compound	symmetry	case	theory	result	observed
cubic BN	-	-	PET-OMAD-S (machine-learned potential)	mean atomic volume 5.9 Å^3/atom	volume = 5.91 Å³/atom (diffraction)
Hg$_{4}$SeTe$_{3}$	P$\bar{4}$m2	-	GGA-PBE	mean atomic volume 35.8 Å^3/atom	-
InGaSe$_{2}$	-	ultrathin sheet, ε$_{biax}$ = +3% in plane	PET-OMAD-S (machine-learned potential)	E(ε) − E(0) 13.45 meV atom⁻¹; mean in-plane 2D stress (positive = tensile) 2.056 N/m	-
A15 V3Pt	Pm-3n	-	r²SCAN	density of electronic states g(E) within roughly 0.2 eV on either side of the Fermi level 1.298 states/eV per atom	-
Cd$_{3}$GaN	Pm$\bar{3}$m	-	GGA-PBEsol	density of electronic states g(E) within roughly 0.2 eV on either side of the Fermi level 0.596 states/eV per atom; isotropic shear modulus μ (Hill approximation) 12.98 GPa; Hill-averaged Young's modulus 36.79 GPa; single-crystal elastic constant C11 93.65 GPa; single-crystal elastic constant C12 64.15 GPa; single-crystal elastic constant C44 11.92 GPa	-
ErCr$_{6}$Si$_{6}$	Cmcm	-	GGA-PBE	mean atomic volume 13.3 Å^3/atom	-
HfZrO4	P-4m2	+1.5% biaxial strain in the (001) plane	PET-OMat-S+D3(BJ) (machine-learned potential)	E(ε) − E(0) 8.732 meV atom⁻¹; mean in-plane stress (negative in compression) 8.162 GPa	-
Co2GaAl	P4/mmm	+1% biaxial strain in the (110) plane	RPBE	density of electronic states g(E) within roughly 0.2 eV on either side of the Fermi level 0.564 states/eV per atom; ⟨v$_{F}$⟩ 2.452 10⁵ m/s; E(ε) − E(0) 2.460 meV atom⁻¹; mean in-plane stress (negative in compression) 3.172 GPa	-